zinc-blende AlP (F-43m) (+0.8% biaxial strain in the (110) plane) was studied in GLLB-SC, where its hole mass (harmonic mean over directions) equals 0.389 m_e.
Within LDA, Sn3N4 (P31c) (remark: doubtful) is found to have a hole mass (harmonic mean over directions) of 1.480 m_e.
orthorhombic HfO$_8$Sn$_3$ (Cmmm) was studied in GGA-PBE, where its hole mass (harmonic mean over directions) equals 1.633 m_e.
cubic BaTiO3 (Pm-3m) (+2.25% shear strain between [001] and [110]) was studied in GLLB-SC (remark: doubtful), where its hole mass (harmonic mean over directions) equals 0.759 m_e.
A two-dimensional structure of BrClP$_2$Zr$_2$ (+2% biaxial strain in its plane) was studied in GGA-PBEsol, where its hole mass (harmonic mean over directions) equals 0.606 m_e, its energy relative to the unstrained cell equals 2.551 meV/atom and its mean in-plane stress, positive in tension equals 1.269 N/m.
Within GGA-PBE, tetragonal AlInN$_4$Y$_2$ (I-4m2) is found to have a hole mass (harmonic mean over directions) of 0.847 m_e.
K3TeF (Pm-3m) was studied in GGA-PBEsol, where its hole mass (harmonic mean over directions) equals 0.649 m_e.
rhombohedral Li$_2$NbO$_6$Ta (R3) (-1% uniaxial strain along [0001]) was studied in GLLB-SC, where its hole mass (harmonic mean over directions) equals 2.622 m_e.
trigonal Al$_4$GaInN$_6$ (P3m1) (at 5 GPa) was studied in GGA-PBEsol, where its hole mass (harmonic mean over directions) equals 0.784 m_e.
trigonal ordered Mg$_{0.25}$Zn$_{0.75}$O (P3m1) (-3.6% biaxial strain in the (0001) plane, other dimensions held) was studied in GGA-PBEsol, where its hole mass (harmonic mean over directions) equals 0.684 m_e, its energy relative to the unstrained cell equals 33.72 meV/atom and its mean in-plane stress, positive in tension equals -13.20 GPa.
Within GGA-PBE, tetragonal GaNbO$_4$ (P-4m2) (remark: doubtful) is found to have a hole mass (harmonic mean over directions) of 1.094 m_e.
tetragonal BaO2 (I4/mmm) (+2% uniaxial strain along [100], other dimensions held) was studied in GGA-PBEsol, where its hole mass (harmonic mean over directions) equals 2.628 m_e, its energy relative to the unstrained cell equals 2.265 meV/atom and its uniaxial stress, positive in tension equals 2.637 GPa.
Within r2SCAN+D3(BJ), orthorhombic ordered Sn$_{0.25}$Ge$_{0.75}$O$_2$ (Cmmm) (-1.5% uniaxial strain along [001]) is found to have a hole mass (harmonic mean over directions) of 1.362 m_e, an energy relative to the unstrained cell of 3.184 meV/atom and a uniaxial stress, positive in tension of -6.732 GPa.
As measured, unstrained CsPbBr3 (Pnma) has a hole mass of 0.24 m_e (single crystal, angle-resolved photoelectron spectroscopy). Within rSCAN, cubic CsPbBr3 (Pm-3m) (-2.4% uniaxial strain along [110]) is found to have a hole mass (harmonic mean over directions) of 0.192 m_e.
orthorhombic ordered Hf$_{0.25}$Ti$_{0.75}$O$_2$ (C222) was studied in GLLB-SC (remark: doubtful), where its hole mass (harmonic mean over directions) equals 3.383 m_e.
Within r²SCAN, zinc-blende CTi (F-43m) (remark: doubtful) is found to have a hole mass (harmonic mean over directions) of 0.905 m_e.
Within GGA-PBEsol, orthorhombic K$_2$S$_3$ (Cmc2$_1$) is found to have a hole mass (harmonic mean over directions) of 2.148 m_e.
Within PBEsol+D3, In8Se5S3 (P3m1) (remark: doubtful: the gap is so narrow that the bands may be inverted) is found to have a hole mass (harmonic mean over directions) of 0.106 m_e.
Within GGA-PBE, tetragonal O$_6$PbSrTi$_2$ (P4mm) (on the lattice of BaSrTi2O6) (remark: doubtful) is found to have a hole mass (harmonic mean over directions) of 1.596 m_e.
Within PBE+D3(BJ), trigonal Al$_4$SSe$_2$Te (P3) (+2% biaxial strain in the (0001) plane) is found to have a hole mass (harmonic mean over directions) of 0.434 m_e, an energy relative to the unstrained cell of 6.458 meV/atom and a mean in-plane stress, positive in tension of 2.022 GPa.
Within GFN1-xTB (tight binding), rhombohedral ordered Ge$_{0.2}$Si$_{0.8}$C (R3m) (-1.5% biaxial strain in the (0001) plane) is found to have a hole mass (harmonic mean over directions) of 0.884 m_e, an energy relative to the unstrained cell of 7.910 meV/atom and a mean in-plane stress, positive in tension of -7.519 GPa.
Within LDA, trigonal Mo$_2$Se$_3$Te$_5$W$_2$ (P3m1) (+2% uniaxial strain along [0001], other dimensions held) is found to have a hole mass (harmonic mean over directions) of 0.735 m_e.
Ga7AlN8 (Cm) was studied in LDA, where its hole mass (harmonic mean over directions) equals 0.427 m_e.
When unstrained O2Ti (anatase, I41/amd) is measured, the hole mass is 0.8 m_e. brookite (O$_2$Ti) (-0.5% biaxial strain in the (001) plane) was studied in GGA-PBEsol, where its hole mass (harmonic mean over directions) equals 1.435 m_e.